Simulation summary

cubic AlZnCoRh in F-43m | DFT-PBEsol | lowest optical phonon at the zone centre (negative if imaginary) 209.5 cm⁻¹
hexagonal GaAuZr in P-6m2 | HSEsol | volume 18 Å³/atom
trigonal Zn2Ag2Sr3P4 in P-3m1, -1.2% biaxial strain parallel to (10-10) | DFT-HSE06 | density of states within about 0.4 eV of the Fermi level 0.024 states/eV per atom
trigonal NiBe2BaB2O6F2 in P-3 | PET-OMat-S (machine-learned potential) (remark: without LO-TO splitting) | highest zone-center phonon frequency 1222 cm-1
trigonal indium selenide chloride (InSeCl) in P3m1 | rev-vdW-DF2 (remark: doubtful) | hole mass (harmonic mean over directions) 0.488 m_e
Co2AgCu2 in I4mm | PET-OMat-S (machine-learned potential) | volume 13 Å³/atom
orthorhombic ordered Ta0.5Nb0.5W in Pmmm, -1.5% biaxial strain parallel to (001) | PBEsol+DMFT | calculated band gap 0.0 eV
orthorhombic Al6CuNiMo2 in Amm2 | PET-OMat-S (machine-learned potential) (remark: without LO-TO splitting) | highest zone-center phonon frequency 385 cm-1
orthorhombic AgCuPt2Mn4 in C222 | DFT-PBEsol | density of states within about 0.2 eV of the Fermi level 0.425 states/eV per atom | spin polarisation near the Fermi level -0.38 % | largest spin moment on one atom 3.463 μB
tetragonal Ga2Rh4CrAl in P4/mmm, external pressure of 6 GPa | DFT-PBEsol | density of states within about 0.4 eV of the Fermi level 0.542 states/eV per atom | largest spin moment on one atom 2.666 μB
orthorhombic TlScTe3 in Cmc21 | r2SCAN+rVV10 | density of states within about 0.2 eV of the Fermi level 0.068 states/eV per atom
cubic MoSrS3 in Pm-3m | rMS-RPBEl | formation energy -0.9 eV/atom
tetragonal Pd9Fe2Hf in P4/mmm, (110)-plane biaxial strain: +2%, cell clamped out of plane | HSE12s | density of states within about 0.4 eV of the Fermi level 0.305 states/eV per atom | spin polarisation near the Fermi level -18.75 % | largest spin moment on one atom 4.102 μB
trigonal Cu2AsCl in P3m1, external pressure of 4.5 GPa | DFT-PBEsol | volume 16 Å³/atom
rhombohedral AlRuSc2O6 in R-3 | DFT-r2SCAN | net magnetic moment 0.1 μB/atom
LuNbO4 in P2/c, on the lattice of BiNbO4 | B3LYP | calculated band gap 5.3 eV
PtCuAl2 in Imm2 | DFT-r2SCAN | density of states within about 0.2 eV of the Fermi level 0.341 states/eV per atom | mean Fermi velocity 7.670 10⁵ m/s
M-niobium pentoxide, -2% uniaxial deformation along [110] | DFT-HSE06 | calculated smallest direct gap 3.299 eV | energy relative to the unstrained cell 5.435 meV/atom | uniaxial stress, positive in tension -6.330 GPa; vs measured: unstrained Nb2O5 (orthorhombic T-phase, Pbam): band gap 3.42 eV (powder, UV-vis spectroscopy)
Mn2SSe2 in R-3m | r2SCAN+rVV10 | calculated band gap 0.0 eV
monoclinic ordered Sc2S0.5Se0.5Te2 in Cm | HSE06+D3(BJ) (remark: doubtful: it includes the strain energy of another functional's geometry) | formation energy -1.6 eV/atom
TaPd2Cu in Fmmm | DFT-r2SCAN | density 13.03 g/cm³ | mean distance to the nearest neighbour 2.739 Å | lattice constant a 5.477 Å | lattice constant b 5.479 Å | lattice constant c 7.767 Å | mean distance from the Ta site to its 12 nearest neighbours 2.741 Å
monoclinic Ga7P6Sb in Cm | DFT-HSE06 | calculated smallest direct gap 1.595 eV
orthorhombic ZnAu2SiSe4 in Pmn21, -3% uniaxial deformation along [001] | DFT-r2SCAN | volume 24 Å³/atom
trigonal Hf3S2Te4 in P3m1 | LAK (remark: doubtful: it includes the strain energy of another functional's geometry) | formation energy -1.2 eV/atom
tetragonal ordered RuMoSi1.5Ge0.5 in P4mm | vdW-DF-cx | calculated band gap 0.0 eV
tetragonal NbVCrN3 in I4mm | SevenNet-0 (machine-learned potential) (remark: doubtful: it relaxed to a cell whose proportions differ from the given one's by over 8%) | elastic constant C44 36.60 GPa | Poisson's ratio (Hill average) 0.382 | longitudinal speed of sound in a polycrystal 7.347 km/s | transverse speed of sound in a polycrystal 3.209 km/s | elastic Debye temperature 504.9 K
tetragonal CuZn3Ru4V4 in I4mm | DFT (LDA) (remark: doubtful: it includes the strain energy of another functional's geometry) | formation energy -0.2 eV/atom
Cs2CdSnTeSe3 in Cm | DFT-PBEsol (remark: doubtful) | mean electron effective mass 0.49 m_e
La6Sb3PSe2 in C2/m, on the lattice of La6As3PSe2 | MACE-MPA-0 (machine-learned potential) | shear modulus (Hill average) 39.01 GPa | Young's modulus (Hill average) 101.3 GPa | Poisson's ratio (Hill average) 0.298 | longitudinal speed of sound in a polycrystal 4.520 km/s | transverse speed of sound in a polycrystal 2.424 km/s | elastic Debye temperature 262.5 K
monoclinic ordered Cs0.5Rb0.5KPtTe2 in C2, +1% biaxial strain parallel to (010) | DD-r2SCANH+SOC | calculated smallest direct gap 2.271 eV
tetragonal NaK2GeOF5 in I4mm, +2.25% biaxial strain parallel to (110) | MACE-MPA-0+D3(BJ) (machine-learned potential) | volume 15 Å³/atom
hexagonal HfZr4SiN2 in P-6m2, (0001)-plane biaxial strain: +2.4%, cell clamped out of plane | HSE12s | calculated band gap 0.0 eV